DFT results

KSi2P3 (C2/c, no. 15) by r²SCAN+D4 => formation energy -0.43 eV per atom
RbPSe6 (Pca21), on the r2SCAN+rVV10 structure by TASK => calculated band gap 2.51 eV
corundum-type V2O3 (R-3c) by SCAN => elastic constant C33 351 GPa, elastic constant C44 116 GPa, elastic constant C66 96.9 GPa [measured: C33 336 GPa (high-temperature metallic phase, 273 K), C44 80 GPa (trigonal, single crystal, 293 K, ultrasonic)]
powellite (calcium molybdate) by PBE => static dielectric constant 12.3 [measured: static permittivity 9.5 (ceramic, microwave frequency, sintered with Y2O3-Li2O aid)]
galena (lead sulfide), using the r2SCAN-rVV10 relaxed structure by r²SCANh => calculated band gap 0.96 eV [measured: band gap 0.4 eV (298 K)]
gadolinium monosilicide (Pnma, no. 62) by r²SCANh => formation energy -0.84 eV per atom
pyrochlore neodymium zirconate by PBE0 => volume 13.9 Å³ per atom [measured: volume 13.86 Å³/atom (diffraction)]
rock salt lead selenide (Fm-3m, no. 225) by r²SCAN+rVV10 => static dielectric constant 198.0 [measured: static permittivity 227 (rock-salt)]